| compound | space group | case | method | result | expt. |
|---|---|---|---|---|---|
| rock-salt AgCl | Fm-3m | - | SCAN | calculated bandgap 1.33 eV | band gap 3.2 eV (indirect) |
| wurtzite gallium nitride | P6_3mc, hexagonal | under biaxial strain of +1.6% in the (11-20) plane | PBEsol | a-axis length 3.213 Å; unit-cell parameter c 5.269 Å; ρ_calc 5.979 g/cm3; ⟨d_NN⟩ 1.955 Å; shortest N–X distance (X in the first shell) 1.955 Å; longest N bond length in the first coordination shell 1.974 Å | unstrained GaN (P63mc): density 6.087 g/cm³; unstrained GaN (wurtzite, P63mc): a = 3.188, c = 5.183 Å |
| matlockite-type PbFI | - | - | GLLB-SC | orientationally averaged effective hole mass (harmonic average) 1.055 mₑ | - |
| InAl2NAs2 | I-4m2 | +2% biaxial strain in the (001) plane | PET-OMat-S (machine-learned potential) | elastic strain energy 4.938 meV atom⁻¹; direction-averaged in-plane stress σ_ip (positive for tension) 2.012 GPa | - |
| cubic boron arsenide | F-43m, cubic | at a pressure of 9 GPa | GW (G₀W₀@PBE) | calculated E_g (direct) 4.192 eV | BAs (F-43m) at ambient pressure: smallest direct gap 4.12 eV (298 K, ellipsometry) |
| intermetallic BaIn4 | I4/mmm, tetragonal | - | RPBE | mean atomic volume 32.9 Å3/atom | - |
| cadmium indium aluminum oxide CdInAlO4 | R3m, rhombohedral | - | PBEsol | wavenumber of the lowest-lying optical phonon at the Brillouin zone centre (negative if imaginary) 68.09 cm-1; lattice contribution to the thermal conductivity normal to the c axis at 300 K 13.68 W/mK | - |
| cubic zinc selenide | - | uniaxial strain ∥ [001]: -1.6% | r²SCAN | calculated E_g (direct) 1.917 eV | unstrained ZnSe (F-43m): band gap 2.8 eV (0 K) |